First-principles data

In experiments on LaNi12B6 (Cmc21), a = 9.598, b = 7.414, c = 11.075 Å (diffraction, on the paper's own axes).
Task: estimate the DFT-LDA result for LaNi12B6 (space group Cmc21).
Answer: unit-cell parameter a 9.413 Å, length of lattice vector b 7.253 Å and unit cell dimension c 10.853 Å

Task: estimate the HSE06+D3 result for Sr2YNbO6 (space group P21/c).
Answer: unit-cell parameter a 5.740 Å, length of lattice vector b 5.823 Å, unit cell dimension c 9.958 Å and interaxial angle β 125.01 deg

When Nb3Pb (Pm-3n) is measured, a = 5.27 Å (Cr3Si type).
Task: estimate the vdW-DF-cx result for A15 Nb3Pb (space group Pm-3n).
Answer: unit-cell parameter a 5.315 Å

When CsDyCdSe3 (Cmcm) is measured, a = 4.242, b = 15.827, c = 11.083 Å (153 K, diffraction, on the paper's own axes).
Q: What does SCAN give for CsDyCdSe3 (space group Cmcm)?
A: The unit-cell parameter a is 4.251 Å, the length of lattice vector b is 16.063 Å and the unit cell dimension c is 11.087 Å.

In the lab, MgCr2O4 (Cmcm) shows a = 2.851, b = 9.489, c = 9.679 Å (powder, X-ray diffraction, on the paper's own axes).
Q: What does DFT (PBEsol) give for MgCr2O4 (space group Cmcm)?
A: The unit-cell parameter a is 2.785 Å, the length of lattice vector b is 9.502 Å and the unit cell dimension c is 9.656 Å.

In the lab, TiNi (Pm-3m) shows a = 3.007 Å (B2).
Task: estimate the r2SCAN+D4 result for B2 TiNi (space group Pm-3m).
Answer: unit-cell parameter a 2.982 Å

When Sr3Ti2O7 (I4/mmm) is measured, a = 3.9, c = 20.4 Å (Ruddlesden-Popper).
Q: What does BLYP give for n = 2 Ruddlesden–Popper Sr3Ti2O7?
A: The unit-cell parameter a is 3.970 Å and the unit cell dimension c is 20.666 Å.

Measurements on Ba2Cu3O4Cl2 (I4/mmm) find a = 5.514, c = 13.824 Å (polycrystal, 298 K, XRD Rietveld refinement).
Q: What does LAK give for Ba2Cu3O4Cl2 (space group I4/mmm)?
A: The unit-cell parameter a is 5.560 Å and the unit cell dimension c is 14.192 Å.

Experimentally, FeSiO3 (Pbca) has a = 5.237, b = 18.418, c = 9.078 Å (297 K, diffraction, on the paper's own axes).
Q: What does rev-vdW-DF2 give for FeSiO3 (space group Pbca) (remark: it relaxed far from the starting structure)?
A: The unit-cell parameter a is 5.313 Å, the length of lattice vector b is 19.046 Å and the unit cell dimension c is 8.776 Å.

In the lab, Cs2Sb (Pnma) shows a = 15.985, b = 6.319, c = 10.995 Å (diffraction, on the paper's own axes).
Q: What does vdW-DF3-opt2 give for Cs2Sb (space group Pnma)?
A: The unit-cell parameter a is 16.001 Å, the length of lattice vector b is 6.299 Å and the unit cell dimension c is 11.105 Å.

Experimentally, PrB6 (Pm-3m) has a = 4.13 Å (cubic, X-ray diffraction).
Q: What does rVV10 give for PrB6 (space group Pm-3m)?
A: The unit-cell parameter a is 4.152 Å.

Q: What does optB88-vdW give for In4(P2S6)3 (space group P21/c)?
A: The unit-cell parameter a is 6.872 Å, the length of lattice vector b is 10.633 Å, the unit cell dimension c is 18.411 Å and the interaxial angle β is 107.52 deg.

As measured, Mn2VAl (Fm-3m) has a = 5.897 Å (L2_1).
Q: What does DFT (PBE) give for Heusler Mn2VAl?
A: The unit-cell parameter a is 5.813 Å.

As measured, LaRhO3 (Pnma) has a = 3.94 Å (perovskite type, on the paper's own axes).
Q: What does rev-vdW-DF2 give for LaRhO3 (space group Pnma)?
A: The unit-cell parameter a is 5.809 Å, the length of lattice vector b is 7.889 Å and the unit cell dimension c is 5.478 Å.

Task: estimate the MS2 result for Mo2S3 (space group P21/m).
Answer: unit-cell parameter a 6.133 Å, length of lattice vector b 3.186 Å, unit cell dimension c 8.657 Å and interaxial angle β 102.72 deg

In experiments on Bi6Cu3S10I (Pnma), a = 17.476, b = 4.008, c = 27.391 Å (296 K, diffraction, on the paper's own axes).
Q: What does revPBE give for Bi6Cu3S10I (space group Pnma)?
A: The unit-cell parameter a is 18.015 Å, the length of lattice vector b is 4.069 Å and the unit cell dimension c is 27.975 Å.